Computed values

[DFT-LDA] wolframite-type MgMoO4: calculated electronic band gap = 2.55 eV; vs expt.: MgMoO4 (C2/m): optical gap = 4.97 eV (the energy at which the edge's Urbach tails converge, from 100 to 500 K, by optical absorption, on a single crystal)
[HSE] GaZn2 (P-3m1): calculated electronic band gap = 0.00 eV
[HISS] Cu2Hf (P6/mmm): calculated electronic band gap = 0.00 eV
[HSE] Al5Si3 (Cmmm), on the lattice of Ga3Al5 (remark: doubtful: it relaxed to a cell whose proportions differ from the given one's by over 8%): calculated electronic band gap = 0.00 eV
[DD-RSH-CAM] CsSnTe3 (P-1): calculated electronic band gap = 1.38 eV
[HSE] CuAg2Sn (I4/mmm): calculated electronic band gap = 0.00 eV
[HSE] Al2BN4Sc (Pm): calculated electronic band gap = 4.39 eV
[HSE] Al2Ga3N5 (I-4m2), at 2 GPa: calculated electronic band gap = 3.88 eV; vs expt.: Al0.4Ga0.6N (alloy, wurtzite, P63mc): band gap = 4.22 eV (film, 295 K, optical transmission)
[HSE] Br2ClNa3 (Cmcm): calculated electronic band gap = 5.60 eV
[vdW-DF2] CsKNa2Te2 (P4mm): calculated electronic band gap = 1.60 eV
[HSE] BiCuGe (F-43m): calculated electronic band gap = 0.00 eV
[DFT-LDA] CdInPS (R3m), +2.4% uniaxial strain along [0001], other dimensions held: calculated electronic band gap = 0.31 eV
[r²SCAN] KSTl (P3m1): calculated electronic band gap = 1.94 eV
[DD-PBE0] CdMgS2 (R-3m): calculated electronic band gap = 2.40 eV
[HSE] AuCuIn4 (I422): calculated electronic band gap = 0.00 eV
[PBEsol+SOC] Au2RhSc (P4/mmm): calculated electronic band gap = 0.00 eV
[HSE] Co3PdSi4 (R3): calculated electronic band gap = 0.00 eV
[HSE] α′-Ag3In: calculated electronic band gap = 0.00 eV
[HSE] Ca4Ni (Pm-3m): calculated electronic band gap = 0.00 eV
[rev-vdW-DF2] AgC2SnTi4 (P-6m2), on the lattice of MgTi4SnC2: calculated electronic band gap = 0.00 eV
[BLYP] Al9Mo2Ti (Fmmm): calculated electronic band gap = 0.00 eV
[HSE12s] STeV (P3m1): calculated electronic band gap = 0.00 eV
[HSE12s] AgCu7 (Fm-3m): calculated electronic band gap = 0.00 eV
[r²SCAN] Al3B2Sb5 (R3m): calculated electronic band gap = 0.00 eV
[DFT-LDA] BrCl3KNa2Tl (Pm): calculated electronic band gap = 3.37 eV
[HISS] Al5C3N (P63mc), +1% uniaxial strain along [11-20], other dimensions held: calculated electronic band gap = 1.96 eV; vs expt.: unstrained Al5C3N (alloy, P63/mmc): band gap = 2.2 eV
[QSGW] wurtzite BN: calculated electronic band gap = 7.25 eV; vs expt.: BN (phase not stated): band gap = 6.4 eV (300 K, indirect)
[HSE] Br3Cl5Sr4 (Pm), +3.6% shear strain between [100] and [010]: calculated electronic band gap = 6.17 eV
[DFT-LDA] Cu2PS8Sb (C2): calculated electronic band gap = 0.68 eV
[LC-ωPBE] CaFCl (R-3m): calculated electronic band gap = 12.56 eV
[HSE] Al4As7Ga3 (I-4m2): calculated electronic band gap = 2.01 eV
[HSE] BaHOI (P63mc): calculated electronic band gap = 4.94 eV